MACE-MPA-0 (machine-learned potential) gives NiCu2Al in F-43m a volume per atom of 12.0 A^3/atom.
Stillinger-Weber (force field) predicts that CdHgS2 in P-4m2 has a HgS–CdS mixing energy (F-43m endmembers as reference) of 0.052 meV atom⁻¹.
HSE06@PBE predicts that zinc-blende ZnS (ε_biax = +2.4% in the (001) plane) has a calculated direct band gap of 3.200 eV. Experimentally, unstrained ZnS (sphalerite, F-43m) has a band gap of 3.6 eV (at Γ).
PBEsol gives AlB2-type ScB2 in P6/mmm a room-temperature resistivity of 7.8 μΩ-cm. Experiment gives it a resistivity of 55 μΩ cm (293 K, approximate, read from a figure).
PBEsol gives γ-molybdenum monocarbide in P-6m2 (under uniaxial strain of +0.75% in the [11-20] direction) a room-temperature resistivity of 7.7 μΩ-cm. Experiment gives unstrained MoC (hexagonal) a resistivity of 50 μΩ cm.
PBE+D3 gives zinc-blende boron nitride (ε_biax = +3% in the (001) plane) a calculated band gap E_g of 3.70 eV. When unstrained BN (cubic, F-43m) is measured, the band gap is 6.2 eV (indirect).
optB86b-vdW predicts that L12 PdCu3 ((001) plane strained biaxially by +1.6%, remaining dimensions unchanged) (remark: doubtful) has an average electron speed at the Fermi level of 6.863 10⁵ m/s.
PBEsol predicts that cubic BaF2 in Fm-3m (at 8 GPa) has a ν_H of 0.380, a polycrystalline longitudinal sound velocity of 4.888 km s⁻¹, a transverse wave speed c_T in a polycrystalline solid of 2.152 km s⁻¹ and an elastic-constant Debye temperature T_D of 279.4 K. As measured, BaF2 (Fm-3m) at ambient pressure has a Debye temperature of 282 K (from elastic constants, ultrasonic elastic constants at low temperature). As measured, BaF2 (fluorite, Fm-3m) at ambient pressure has a Poisson's ratio of 0.309 (298 K, Hill average, pulse superposition), a longitudinal speed of sound of 4.35 km/s (polycrystal) and a transverse speed of sound of 2.284 km/s (298 K, Hill average, pulse superposition).
PBEsol predicts that gamma-cuprous iodide in F-43m has a lattice parameter a of 5.943 angstrom, a mass density of 6.027 g cm⁻³, a mean nearest-neighbour (NN) spacing of 2.573 angstrom and an average distance from I to its 4 nearest neighbors of 2.573 angstrom. When it is measured, a = 6.04 Å (cF8) and the density is 5.6 g/cm³.
PET-OMAD-S (machine-learned potential) gives ZrCoAs in F-43m a bulk elastic modulus of 150 GPa.
PBEsol gives RhAgCu2 in P4/mmm (remark: doubtful: the k-mesh, or the interpolation on it, may be too coarse) a room-temperature resistivity of 9.3 μΩ-cm.
PBEsol gives AlB2-type titanium diboride a volume per atom of 8.4 A^3/atom. Measurements on it find a volume of 8.59 Å³/atom (diffraction).
PBEsol on HSE06 bands + spin-orbit coupling gives wurtzite aluminium antimonide in P63mc an orientation-averaged electron mobility at 300 K of 391.5 cm²/(V s), a 300 K electron mobility parallel to the basal plane of 505.9 cm²/(V s), an electron mobility along the c axis at 300 K of 162.7 cm²/(V s), a μ_h (300 K, directional average) of 789.7 cm²/(V s), a basal-plane μ_p at 300 K of 1001 cm²/(V s) and a c-axis μ_p at 300 K of 367.4 cm²/(V s). Experimentally, AlSb (F-43m) has an electron mobility of 200 cm²/(V s) (295 K, Hall mobility) and a hole mobility of 420 cm²/(V s) (300 K, pure). Experimentally, AlSb (ZnS type, F-43m) has an electron mobility of 200 cm²/(V s). Experimentally, AlSb (cubic, F-43m) has an electron mobility of 200 cm²/(V s) (300 K) and a hole mobility of 400 cm²/(V s).
PET-OMAD-S (machine-learned potential) gives Cs4ClF3 in Pm-3m an elastic-constant Debye temperature T_D of 160.3 K.
PBE+rVV10L gives zinc-blende GaP in F-43m (-0.75% biaxial strain in the (001) plane) a calculated direct band gap of 1.704 eV. Experiment gives unstrained GaP (F-43m) a smallest direct gap of 2.76 eV (E0 transition).
PBEsol predicts that aluminium nitride (AlN) (ε_biax = +1% in the (0001) plane) has a direction-averaged hole mass m_h (harmonic mean) of 0.639 m0, a strain energy E_s of 2.579 meV atom⁻¹ and an avg. in-plane stress (+ = tension) of 4.310 GPa.